First-principles data

CrNbO4 (chromium niobium oxide) (space group #13) was studied in DFT-r2SCAN, where its largest atomic moment equals 2.38 μB, its magnetisation equals 0.00 T and its lead of parallel spins over the best other order equals -12 meV per magnetic atom.
Ge2Te3 (space group P-31m) was studied in r²SCAN+rVV10, where its formation energy equals -0.02 eV per atom.
ordered Zr0.5Ti0.5 (space group #38) was studied in r²SCAN, from the Fermi surface, where its mean plasma frequency equals 2.31 eV.
B9 C7 N8 (space group #160) was studied in DFT-r2SCAN, where its density equals 2.15 g/cm³, its energy above competing phases equals 62 meV/atom, its cohesive energy equals 7.00 eV/atom and its states at Fermi level equals 0.08 per eV per atom.
Ga2Al4O9 (gallium aluminum oxide) (space group #185) was studied in DFT-r2SCAN, where its formation energy equals -2.79 eV per atom.
Within DFT-r2SCAN, LaFeSi3 (space group I4mm) is found to have a volume of 16.9 Å³ per atom.
Within r²SCAN+rVV10, O6 Sc10 Se9 (space group #12) is found to have a formation energy of -2.72 eV per atom.
In experiments on WO3 (P21/c), the density is 7.16 g/cm³ (specific gravity) and the cohesive energy is 2439.8 kJ/mol (standard enthalpy of atomisation at 298 K). Within DFT-r2SCAN, WO3 (tungsten oxide) (space group #143) is found to have a density of 6.99 g/cm³, an energy above competing phases of 23 meV/atom and a cohesive energy of 6.41 eV/atom.
Within AMSET (on r²SCAN's bands), O2 S1 Y2 (space group #194) (wavelength: 266, thickness: 1000, diameter: 30, bias: 2, gap: HSE06, bands: semilocal) is found to have a mobility of electrons in the photodiode of 49.2 cm²/(V s) and a mobility of holes in the photodiode of 18.5 cm²/(V s).
Se2 Te7 (space group #13) was studied in DFT-r2SCAN, where its volume equals 37.0 Å³ per atom.
LiScF4 (lithium scandium fluoride) (space group #88) (temperature: 300) was studied in Boltzmann equation in the hybrid HSE06, where its mean lattice thermal conductivity in HSE06 at 300 K equals 4.4 W/(m K), its lattice thermal conductivity in its worst direction at 300 K by the Boltzmann equation in HSE06 equals 4.38 W/(m K), its ratio of the best direction's lattice thermal conductivity to the worst's at 300 K by the Boltzmann equation in HSE06 equals 1.02, its mean width of the phonons, as a share of their frequency, at 300 K by the Boltzmann equation in HSE06 equals 3.76 % and its share of the lattice thermal conductivity that is tunnelling between modes at 300 K by the Boltzmann equation in HSE06 equals 20.25 %.
Measurements on MgCuSb (F-43m) find a volume of 19.55 Å³/atom (diffraction). Within DFT-r2SCAN, MgCuSb (space group I-4c2) is found to have a volume of 19.6 Å³ per atom.
Within r²SCAN+rVV10, LaInTe (space group P4/nmm) is found to have a volume of 30.7 Å³ per atom.
Within r²SCAN+U, the (101) surface plane of AlWO4 (aluminum tungsten oxide) (space group #31) is found to have a surface energy of 1.24 J/m².
Ag2 C1 O3 (space group #11) (temperature: 300) was studied in Boltzmann equation in PET-MAD, on a structure that the potential relaxed and DFT didn't, where its mean width of the phonons, as a share of their frequency, at 300 K by the Boltzmann equation in a learned potential equals 11.98 %.
Within DFT-r2SCAN, Zr3Se4 (space group Cmmm) is found to have a density of 6.24 g/cm³, an energy above competing phases of 89 meV/atom, a cohesive energy of 5.37 eV/atom and a states at Fermi level of 0.56 per eV per atom.
Within DFT-r2SCAN, rock-salt ScO is found to have a shear modulus of 109 GPa and a Young's modulus of 276 GPa.
Within DFT-r2SCAN, alpha-AlF3 (space group R-3c) is found to have an electronic permittivity of 1.93, a lowest optical vibration at Γ of 119 cm⁻¹ and a highest vibration at Γ, with the longitudinal shift of 805 cm⁻¹.
Within DFT-r2SCAN, Sc2Hf5N8 (space group I4/mmm) is found to have a volume of 12.1 Å³ per atom.
Within perturbation theory (r²SCAN), ordered Mg0.25Hg0.5Cd0.25Se (space group #121) is found to have an electronic permittivity, as AMSET was given it of 7.7.
Within r²SCAN+DMFT at 600 K with a fixed double counting, Ca2CuN2 (calcium copper nitride) (space group #139) (double counting: fixed, bands: r2scan, kelvin: 600) (remark: with mostly assumed scattering) is found to have a paramagnet's electronic thermal conductivity at 600 K by DMFT of 12.7 W/(m K).
The (113) surface plane of Mg1 P2 Si5 (space group #115) was studied in r²SCAN+rVV10, where its surface energy equals 1.28 J/m².
the Hf-Bi compound HfBi (space group #62) was studied in DFT-r2SCAN, where its volume equals 25.9 Å³ per atom.
Cu2AuVSe4 (copper gold vanadium selenide) (space group #144) was studied in DFT-r2SCAN, where its magnetic moment equals 0.00 μB per atom.
Within perturbation theory (r²SCAN), Sb2 Te3 (space group #164) (temperature: 600, bands: hse06, carriers: electrons, doping: 19) is found to have an electronic permittivity, as AMSET was given it of 29.4.
Within DFT-r2SCAN, the (211) surface plane of Bi12 Ge1 O20 (space group #197) is found to have a surface energy of 0.59 J/m².
Within r²SCAN+U, Ba2CuO3 (barium copper oxide) (space group #63) is found to have a formation energy of -2.17 eV per atom.
Within DFT-HSE06, TaCoGe (space group F-43m) is found to have a calculated band gap of 1.76 eV.
Within DFT-r2SCAN, S1 Sc2 Si1 (space group #141) is found to have a bulk modulus of 89 GPa.
Within DFT-r2SCAN, Ba1 Hf1 Nb6 O21 Rb6 (space group #146) is found to have a density of 5.95 g/cm³ and a cohesive energy of 6.01 eV/atom.
LiInSb2 (lithium indium antimonide) (space group #113) was studied in DFT-r2SCAN, where its volume equals 26.9 Å³ per atom.
Within AMSET without the carriers' screening of phonons (r²SCAN's bands fitted to HSE06's, with spin-orbit coupling), Th3As4 (space group I-43d) (temperature: 600, bands: hse06, carriers: holes, doping: 19) is found to have a mobility of holes at 600 K by AMSET of 42 cm²/(V s), a mobility of holes at 600 K by AMSET along the second-best axis of 42 cm²/(V s), a share of polar phonons in the pure crystal's scattering of holes at 600 K of 94 %, a rate at which polar phonons scatter holes in the pure crystal at 600 K of 64.6 per ps, a mobility with 10¹⁹ holes per cm³ at 600 K by AMSET of 38 cm²/(V s) and a conductivity with 10¹⁹ holes per cm³ at 600 K by AMSET of 63 S/cm.